{"compound": "BaAgAsO4", "space_group": "#112", "system": "on the lattice of BaAgPO4", "method": "HSE06", "calculated band gap [eV]": 3.6}
{"compound": "BaSrRhH5", "space_group": "Imm2", "system": "-1.2% uniaxial strain along [100]", "method": "MS2", "volume [Å³ per atom]": 15}
{"compound": "WTa2Si2C5", "space_group": "#160", "method": "HSE06", "remark": "doubtful: it includes the strain energy of another functional's geometry", "formation energy [eV per atom]": 0.2}
{"compound": "CdAlSbTe", "space_group": "#160", "method": "PBEsol", "volume [Å³ per atom]": 31}
{"compound": "BaSrCdLaTe4", "space_group": "P2/m", "method": "r2SCAN", "volume [Å³ per atom]": 36}
{"compound": "ordered Ta3W0.5Mo0.5", "space_group": "#139", "method": "PET-OMAD-S (machine-learned potential)", "formation energy [eV per atom]": -0.1}
{"compound": "C15 ScCo2", "method": "LDA", "remark": "doubtful", "formation energy [eV per atom]": -0.5, "experiment": "formation enthalpy -97.49 kJ/mol (powder, direct synthesis calorimetry)"}
{"compound": "NaNCO", "space_group": "#160", "system": "at 8 GPa", "method": "PBEsol", "static dielectric constant": 4}
{"compound": "RbYIn2Br6", "space_group": "#146", "method": "PBEsol", "formation energy [eV per atom]": -1.5}
{"compound": "BeZnHg4S2Se4", "space_group": "Cm", "method": "HSE06", "volume [Å³ per atom]": 25}
{"compound": "BaSrIrMg", "space_group": "R3m", "system": "+2.4% biaxial strain in the (0001) plane, other dimensions held", "method": "OFR2", "remark": "doubtful", "mean Fermi velocity [10⁵ m/s]": 3.557}
{"compound": "Ca2Au2Cu3", "space_group": "#12", "system": "+1.2% uniaxial strain along [001]", "method": "BEEF-vdW", "density of states within about 0.2 eV of the Fermi level [states/eV per atom]": 0.315}
{"compound": "CdGePSb", "space_group": "I212121", "system": "on the lattice of CdGePAs", "method": "HSE06", "calculated band gap [eV]": 0.9}
{"compound": "molybdenum diselenide (MoSe2)", "space_group": "#11", "system": "-1.2% biaxial strain in the (001) plane", "method": "rev-vdW-DF2", "volume [Å³ per atom]": 21}
{"compound": "Ti2Nb4Mo8AlAg", "space_group": "#12", "system": "+0.8% uniaxial strain along [100]", "method": "r2SCAN", "density of states within about 0.4 eV of the Fermi level [states/eV per atom]": 0.946, "energy relative to the unstrained cell [meV/atom]": 0.632, "uniaxial stress, positive in tension [GPa]": 1.655}
{"compound": "LaYNi4Ga2", "space_group": "P-6m2", "system": "+1.2% biaxial strain in the (0001) plane", "method": "r2SCAN", "volume [Å³ per atom]": 17}
{"compound": "ZrSnTe4", "space_group": "#36", "system": "+2.25% uniaxial strain along [010]", "method": "HSE06+D3", "longest distance from Te to its first shell of neighbours [Å]": 3.079}
{"compound": "MnIr2Sn4", "space_group": "#166", "system": "on the lattice of MnIr2Al4", "method": "MACE-MPA-0 (machine-learned potential)", "bulk modulus [GPa]": 360}
{"compound": "GeIrSi", "space_group": "#62", "method": "TASK", "density of states within about 0.4 eV of the Fermi level [states/eV per atom]": 0.325}
{"compound": "ordered Si0.5Ge0.4Sn0.1", "space_group": "#44", "method": "PET-OMat-S (machine-learned potential)", "volume [Å³ per atom]": 23}
{"compound": "CsGeSbCl6", "space_group": "#149", "system": "on the lattice of CsGeSbBr6", "method": "PBEsol", "remark": "doubtful: it relaxed to a cell whose proportions differ from the given one's by over 8%", "shear modulus (Hill average) [GPa]": 3.19, "Young's modulus (Hill average) [GPa]": 8.31, "elastic constant C11 [GPa]": 17.35, "elastic constant C12 [GPa]": 11.52, "elastic constant C13 [GPa]": 3.24, "elastic constant C33 [GPa]": 5.98}
{"compound": "selenium trioxide (SeO3)", "space_group": "#167", "method": "HSE06", "calculated band gap [eV]": 2.2}
{"compound": "Zr8Co3Cu", "space_group": "#21", "system": "+1% biaxial strain in the (010) plane", "method": "vdW-DF2", "volume [Å³ per atom]": 20}
{"compound": "CaSnC2O6", "space_group": "R-3", "system": "+3% biaxial strain in the (0001) plane, other dimensions held", "method": "PBEsol", "energy relative to the unstrained cell [meV/atom]": 12.72, "mean in-plane stress, positive in tension [GPa]": 5.299}
{"compound": "Hf4TiMo", "space_group": "#38", "method": "N12", "volume [Å³ per atom]": 20}
{"compound": "Ti2Co2Ag", "space_group": "#127", "method": "PET-OMat-S (machine-learned potential)", "elastic constant C44 [GPa]": 49.38, "Poisson's ratio (Hill average)": 0.327, "longitudinal speed of sound in a polycrystal [km/s]": 5.399, "transverse speed of sound in a polycrystal [km/s]": 2.736, "elastic Debye temperature [K]": 377.8}
{"compound": "Cr2Mn", "space_group": "#12", "system": "+3% biaxial strain in the (010) plane", "method": "SCAN+rVV10", "density of states within about 0.2 eV of the Fermi level [states/eV per atom]": 1.164}
{"compound": "HfFe4Ag", "space_group": "#216", "method": "PBEsol", "lowest optical phonon at the zone centre (negative if imaginary) [cm⁻¹]": 152.2}
{"compound": "Co2Se", "space_group": "#63", "system": "on the lattice of Co2Te", "method": "rev-vdW-DF2", "magnetic moment [μB per atom]": 0.7}
{"compound": "chalcopyrite cadmium silicon phosphide", "system": "-0.8% uniaxial strain along [110]", "method": "HSE06", "volume [Å³ per atom]": 21}
{"compound": "TiRuPtCu", "space_group": "#47", "system": "at 6 GPa", "method": "HSE12s", "volume [Å³ per atom]": 13}
{"compound": "Sc8Fe3RuPd4", "space_group": "I4/mmm", "system": "at 3 GPa", "method": "r2SCAN", "density of states within about 0.4 eV of the Fermi level [states/eV per atom]": 0.312}